Calculated properties

According to HSE06, Cs5GeSbAs2 (Pnma) has a calculated minimum direct band gap of 1.27 eV, a density of 4.40 g/cm3 and a signed distance to the hull of all other phases (positive above) of -1 meV per atom. According to r²SCAN, monoclinic AlO4Rb5 (P21/c) has a density of 3.95 g/cm3, a signed distance to the hull of all other phases (positive above) of -4 meV per atom and an atomisation energy per atom of 3.67 eV per atom. According to HSE06, rhombohedral CuScSe4Tl2Zn (R3m) has a calculated minimum direct band gap of 1.61 eV. According to Boltzmann equation in r2SCAN+rVV10, rhombohedral As4Ba2BrPr3 (R-3m) (temperature: 300) has a r2SCAN+vdW average phonon linewidth-to-frequency ratio at room temperature of 0.8 % and a relative coherence contribution to the lattice thermal conductivity at room temperature (BTE, r2SCAN) of 3.12 %. At the Boltzmann equation in r2SCAN+U level, monoclinic Ag2FeO12P3Zn2 (Cc) (temperature: 300) (remark: without scattering by spins) shows an average κ_lat (r2SCAN+U, 300 K) of 1.10 W/m·K, a r2SCAN+U BTE phonon thermal conductivity κ_ph in the direction of poorest heat conduction at room temperature of 0.90 W/m·K and a κ_lat anisotropy ratio (max/min) at room temperature from BTE calculations using r2SCAN with a Hubbard U correction of 1.35. At the Boltzmann equation in r2SCAN+U level, TaMoO4 (P2/c) (temperature: 300) (remark: without scattering by spins) shows an average κ_lat (r2SCAN+U, 300 K) of 17.93 W/m·K, a r2SCAN+U BTE phonon thermal conductivity κ_ph in the direction of poorest heat conduction at room temperature of 14.56 W/m·K and a κ_lat anisotropy ratio (max/min) at room temperature from BTE calculations using r2SCAN with a Hubbard U correction of 1.59. At the r2SCAN+rVV10 level, rhombohedral F6NOP (R3m) shows an enthalpy of formation of -2.1 eV per atom. According to Boltzmann equation in r2SCAN+rVV10, cubic CdTe2 (Pa-3) (temperature: 300) has a directionally averaged lattice thermal conductivity κ_L at room temperature from the r2SCAN phonon BTE of 0.78 W/m·K, a κ_lat along the lowest-conductivity axis (T = 300 K, BTE, r²SCAN) of 0.78 W/m·K, a lattice thermal conductivity anisotropy ratio κ_max/κ_min at room temperature (BTE, r2SCAN) of 1.00, a mean phonon Γ/ω at room temperature (r2SCAN BTE) of 6.86 % and a relative coherence contribution to the lattice thermal conductivity at room temperature (BTE, r2SCAN) of 22.66 %. Experimentally, TlCu2Se2 (I4/mmm) has a formation enthalpy of -0.2459 eV/atom (298 K, EMF of cells with a Cu+ solid electrolyte). According to r²SCAN, TlCu2Se2 (I4/mmm) has an enthalpy of formation of -0.3 eV per atom. According to r²SCAN, tetragonal CdCu5Se4Sn2Te4 (P-42m) has a bulk modulus B of 57 GPa. According to r²SCAN, orthorhombic LaO3Sc (Pnma) (remark: without LO-TO splitting) has a maximum zone-center phonon frequency (no LO-TO splitting) of 669 cm⁻¹. According to an independent-particle absorption spectrum (r2SCAN, shifted to G0W0's gap), cubic AuLi (F-43m) has a calculated energy of the absorption threshold above the fundamental gap of 0.75 eV, a birefringence at 589 nm of 0.000 and an optical constant n at 589 nm of 2.64.